Simulation summary

IrCu [P63/mmc] was studied in SevenNet-l3i5 (machine-learned potential) (remark: without LO-TO splitting), where its highest phonon wavenumber at q = 0 (without LO–TO splitting) equals 240 cm⁻¹.

Within PBE+D3(BJ), ε-InSe [P-6m2] (-1.6% biaxial strain in the (0001) plane) (remark: without LO-TO splitting) is found to have a highest phonon wavenumber at q = 0 (without LO–TO splitting) of 229 cm⁻¹. Experiment gives unstrained InSe (P-6m2) a highest zone-centre phonon of 226 cm⁻¹ (Raman scattering).

Within DFT (r2SCAN), trigonal InGaAlP3 [P3m1] (remark: without LO-TO splitting) is found to have a highest phonon wavenumber at q = 0 (without LO–TO splitting) of 441 cm⁻¹.

Al2Cu [P-3m1] (+1.5% uniaxial strain along [1-100]) was studied in DFT-PBEsol (remark: without LO-TO splitting), where its highest phonon wavenumber at q = 0 (without LO–TO splitting) equals 346 cm⁻¹.

Co5Pd3 [Pm] was studied in MEAM (force field) (remark: without LO-TO splitting), where its highest phonon wavenumber at q = 0 (without LO–TO splitting) equals 314 cm⁻¹.

Within DFT (r2SCAN), trigonal YInAlN3 [P3m1] (remark: without LO-TO splitting) is found to have a highest phonon wavenumber at q = 0 (without LO–TO splitting) of 649 cm⁻¹.

InAlAsSb [P3m1] was studied in DFT-PBEsol (remark: without LO-TO splitting), where its highest phonon wavenumber at q = 0 (without LO–TO splitting) equals 294 cm⁻¹.

AlCu [P4/mmm] (+1% biaxial strain in the (110) plane) was studied in DFT-PBE (remark: without LO-TO splitting), where its highest phonon wavenumber at q = 0 (without LO–TO splitting) equals 242 cm⁻¹.

Within PET-OMat-S (machine-learned potential), rocksalt TiC (at 9 gigapascals) (remark: without LO-TO splitting) is found to have a highest phonon wavenumber at q = 0 (without LO–TO splitting) of 503 cm⁻¹.

Within DFT (r2SCAN), trigonal Pt2Al3 [P-3m1] (remark: without LO-TO splitting) is found to have a highest phonon wavenumber at q = 0 (without LO–TO splitting) of 360 cm⁻¹.

rhombohedral HgZnTe2 [R3m] was studied in PET-OMAD-S (machine-learned potential) (remark: without LO-TO splitting), where its highest phonon wavenumber at q = 0 (without LO–TO splitting) equals 174 cm⁻¹.

Within DFT-PBEsol, a 2D slab of RhO2 (biaxial strain ε∥ = -1%) (remark: without LO-TO splitting) is found to have a highest phonon wavenumber at q = 0 (without LO–TO splitting) of 571 cm⁻¹.

tetragonal CaYSbS [P4/mmm] was studied in DFT-PBEsol (remark: without LO-TO splitting), where its highest phonon wavenumber at q = 0 (without LO–TO splitting) equals 269 cm⁻¹.

rhombohedral HgZn4S5 [R3m] was studied in DFT-PBEsol (remark: without LO-TO splitting), where its highest phonon wavenumber at q = 0 (without LO–TO splitting) equals 339 cm⁻¹.

cubic Mg4TeSe3 [P-43m] was studied in PET-OMAD-S (machine-learned potential) (remark: without LO-TO splitting), where its highest phonon wavenumber at q = 0 (without LO–TO splitting) equals 302 cm⁻¹.

Within DFT-PBEsol, stannite Cu2CdSnSe4 [I-42m] (remark: without LO-TO splitting) is found to have a highest phonon wavenumber at q = 0 (without LO–TO splitting) of 225 cm⁻¹.

Within Tersoff (force field), hexagonal-diamond Ge (under uniaxial strain of -2.25% in the [11-20] direction, other dimensions fixed) (remark: without LO-TO splitting) is found to have a highest phonon wavenumber at q = 0 (without LO–TO splitting) of 346 cm⁻¹. Measurements on unstrained Ge (4-layer polytype, P63/mmc) find a highest zone-centre phonon of 299 cm⁻¹ (powder, Raman).

Within DFT-PBEsol, orthorhombic RbKAl2F8 [Cmmm] (remark: without LO-TO splitting) is found to have a highest phonon wavenumber at q = 0 (without LO–TO splitting) of 653 cm⁻¹.

rhombohedral BaCaF2Br2 [R3m] was studied in SevenNet-l3i5 (machine-learned potential) (remark: without LO-TO splitting), where its highest phonon wavenumber at q = 0 (without LO–TO splitting) equals 285 cm⁻¹.

tetragonal ScTaO4 [I-4m2] was studied in DFT-PBEsol (remark: without LO-TO splitting), where its highest phonon wavenumber at q = 0 (without LO–TO splitting) equals 676 cm⁻¹.

Within MACE-MPA-0 (machine-learned potential), trigonal PdPtNi [P3m1] (remark: without LO-TO splitting) is found to have a highest phonon wavenumber at q = 0 (without LO–TO splitting) of 235 cm⁻¹.

A sheet of Sn2SSe was studied in DFT-PBEsol (remark: without LO-TO splitting), where its highest phonon wavenumber at q = 0 (without LO–TO splitting) equals 273 cm⁻¹.

monoclinic TiSnTe4 [P2/m] was studied in PBE+D3(BJ) (remark: without LO-TO splitting), where its highest phonon wavenumber at q = 0 (without LO–TO splitting) equals 247 cm⁻¹.

Within PET-MAD-S 1.6 (machine-learned potential), SnSi2Ge3 [P3m1] (remark: without LO-TO splitting) is found to have a highest phonon wavenumber at q = 0 (without LO–TO splitting) of 402 cm⁻¹.